* zinc metasilicate (ZnSiO3) [Imm2], initial space group Cm: DFT (PBEsol) static dielectric constant ε0 13
* Ba3 Hf2 O9 Zr1 [P-3m1]: DFT (PBE) isotropic shear modulus μ (Hill approximation) 96.35 GPa, VRH Young's modulus 239.0 GPa, C11 277.9 GPa, C12 87.04 GPa, C13 95.00 GPa, C33 269.9 GPa
* MoReS2Se2 [Cm], +2% biaxial strain in the (100) plane: PBE+D3(BJ) lattice constant a 12.26 Å, lattice constant b 3.229 Å, cell parameter along the c axis 5.739 Å, crystallographic density Dx 7.467 g/cm3, mean nearest-neighbour (NN) spacing 2.428 Å, min. Se–1NN distance 2.532 Å
* Cd1 O3 Zn2 [P6_3mc]: DFT (PBEsol) C44 21.32 GPa, VRH Poisson's ratio 0.394, aggregate compressional wave velocity VP 5.152 km/s, transverse acoustic velocity vT in polycrystalline form 2.155 km/s, Debye temperature from elastic constants 307.9 K
* magnesium antimonide (Mg3Sb2) [Pn-3m]: GW (G0W0@PBE) calculated direct band gap 0.942 eV
* LaScO3 [P3m1], on the lattice of LaYO3: B3LYP calculated direct band gap 5.400 eV [lab value: unstrained LaScO3 (Pnma): band gap = 6.0 eV (onset of optical conductivity)]
* Pd1 Si4 Ti1 Zr2 [Pm], uniaxial strain ε = +3% along [001]: DFT (PBEsol) volume 16 Å3/atom
* PbIn2ZrO6 [R32], at 1.5 GPa: DFT (r2SCAN) ΔV/V0 -1.089 %
* Al1 Cl6 Cs2 Na1 [Fm-3m]: DFT (r2SCAN) (remark: doubtful) mh* (harmonic average over directions) 1.734 mₑ
* Ag1 Au1 In2 Pd2 [P3m1]: DFT (PBEsol) (remark: doubtful) longest Ag–neighbour distance in the first coordination sphere 3.362 Å
* MnP-type nickel monosilicide [Pnma], (001) biaxial strain, ε = -1.6%: DFT (LDA) density of states within about 0.2 eV of the Fermi energy 0.282 states/eV per atom
* O9 Pb3 Sn2 Zr1 [Cmmm], lattice fixed to that of Pb3ZrTi2O9: LAK (remark: doubtful) conduction-band effective mass 0.31 mₑ
* S1 Se1 Zn2 [R3m], 3 GPa: DFT (PBE) volume 21 Å3/atom
* WMn [Cmm2]: SCAN (remark: doubtful: it includes the strain energy of another functional's geometry) E_f 0.2 eV/atom
* LiMgAgSn [F-43m]: DFT (r2SCAN) volume 19 Å3/atom
* Mo1 O5 Zr1 [Pm], (010) biaxial strain, ε = +1%: MACE-MPA-0 (machine-learned potential) volume 15 Å3/atom
* Ag1 Al4 Cu1 [I422]: MACE-MPA-0 (machine-learned potential) C44 19.70 GPa, VRH Poisson's ratio 0.374, aggregate compressional wave velocity VP 5.188 km/s, transverse acoustic velocity vT in polycrystalline form 2.329 km/s, Debye temperature from elastic constants 307.6 K
* alpha-pentatantalum trisilicide [I4/mcm], (110) biaxial strain, ε = -0.5%: PET-MAD-S 1.6 (machine-learned potential) volume 16 Å3/atom [lab value: unstrained Ta5Si3 (I4/mcm): volume = 15.44 Å³/atom (diffraction)]
* Al2 Bi2 Li3 [C2/m], (010) biaxial strain, ε = +2%: SevenNet-l3i5 (machine-learned potential) (remark: doubtful: it relaxed to a cell whose proportions differ from the given one's by over 8%) strain energy Es 3.871 meV atom⁻¹, half-trace of the in-plane stress tensor (compression negative) 1.221 GPa
* Pt1 Se2 Te2 V1 [Pm]: DFT (PBE) net spin moment 0.2 μB/atom
* Al1 As1 Ga1 P1 [Pmm2], -2.4% axial strain along [010] at fixed cross-section: GW (G0W0@PBE) calculated direct band gap 1.805 eV
* Hg1 Mn1 [Pm-3m], lattice fixed to that of MnPd: DFT (r2SCAN) (remark: without LO-TO splitting) highest phonon wavenumber at q = 0 (without LO–TO splitting) 217 cm⁻¹
* Ge1 O8 Si3 [Cmmm]: r²SCAN+D3(BJ)-ATM volume 8 Å3/atom
* Ni1 Rb2 Te2 [Immm], +2% axial strain along [010] at fixed cross-section: PBE0 calculated band gap 2.1 eV